Ti4C3S (space group P63/mmc) / r2SCAN meta-GGA / formation energy per atom -1.2 eV per atom
BiMnO3 (space group Pnma) / r²SCAN+U / net magnetization 0.8 μ_B/atom; vs measured: BiMnO3 (monoclinic distorted perovskite, C2/c): saturation moment per atom 0.784 μB (magnetization)
LiNiTiO4 (space group C2/c) / r²SCAN+U / shear modulus G 68 GPa / Young's modulus 174 GPa
HgP (space group R-3m, #166) / r²SCANh / static dielectric constant 19
Cu10In7 (space group C2/m, #12), (20-1) surface / r2SCAN meta-GGA / E_vac − E_F 4.3 eV
LaMg3Ga2 (space group C2/m, #12), (100) surface / r2SCAN meta-GGA / E_surf 1.0 J m-2
RbNa3Hg4 (space group Pmma) / r2SCAN meta-GGA / bulk modulus 15 GPa
Cu2Ta2O7 (space group P-1, #2) / r²SCAN+U (remark: the magnetic order is undecided) / largest local moment 0.72 Bohr magnetons / μ_0M_s 0.08 T / FM stabilisation energy against the most favourable competing order -2 meV per magnetic atom